At the LDA level, MgZnO2 in P3m1 (-3% biaxial strain in the (0001) plane) shows a volume of 11.1 Å³ per atom.
At the PBE+D3(BJ) level, CaZnAsI in P3m1 shows a volume of 31.3 Å³ per atom.
According to SevenNet-0 (machine-learned potential), LiLaCdP$_2$ in Pmmm (P = 5 GPa) has a volume of 19.2 Å³ per atom.
According to r²SCAN, Sn$_3$Ge$_3$As$_8$ in R3 (uniaxial strain ε = -2% along [0001]) has a volume of 25.1 Å³ per atom.
According to PBE, bcc lead has a volume of 32.9 Å³ per atom. Experiment gives Pb (Fm-3m) a volume of 30.32 Å³/atom (diffraction).
At the PBEsol level, CaMgW$_2$Se$_8$ in I$\bar{4}$ shows a volume of 26.0 Å³ per atom.
According to PBE, SrHfCu$_2$Sb$_4$ in P4mm (P = 6 GPa) has a volume of 21.6 Å³ per atom.
According to PET-OMAD-S (machine-learned potential), A15 V$_3$Sn in Pm$\bar{3}$n has a volume of 14.7 Å³ per atom. Experiment gives V3Sn (Pm-3n) a volume of 15.23 Å³/atom (diffraction).
At the r²SCAN level, Li$_2$SmNd in Fm$\bar{3}$m shows a volume of 31.1 Å³ per atom.
According to PBEsol, tetragonal strontium hafnate in I4/mcm (biaxial ε$_∥$ = -0.75%, (001) plane) has a volume of 13.4 Å³ per atom.
At the AM05 level, GaBAsSb in P3m1 shows a volume of 19.9 Å³ per atom.
According to PBE+D3(BJ), ReSSe in Imm2 has a volume of 18.6 Å³ per atom.
At the PBE level, NbTaSi2 in Pmm2 (-1% uniaxial strain along [001]) shows a volume of 16.0 Å³ per atom.
According to PBEsol, Bi2O2Se in I4/mmm (+1.5% uniaxial strain along [001]) has a volume of 18.4 Å³ per atom. Measurements on unstrained Bi2O2Se (I4/mmm) find a volume of 18.49 Å³/atom (diffraction).
According to PBE+D3(BJ), Zr$_4$S$_5$Se$_3$ in P3m1 has a volume of 22.6 Å³ per atom.
According to r2SCAN+rVV10, TeO$_3$ (tellurium trioxide) in R$\bar{3}$c has a volume of 11.3 Å³ per atom. When it is measured, the volume is 11.35 Å³/atom (diffraction).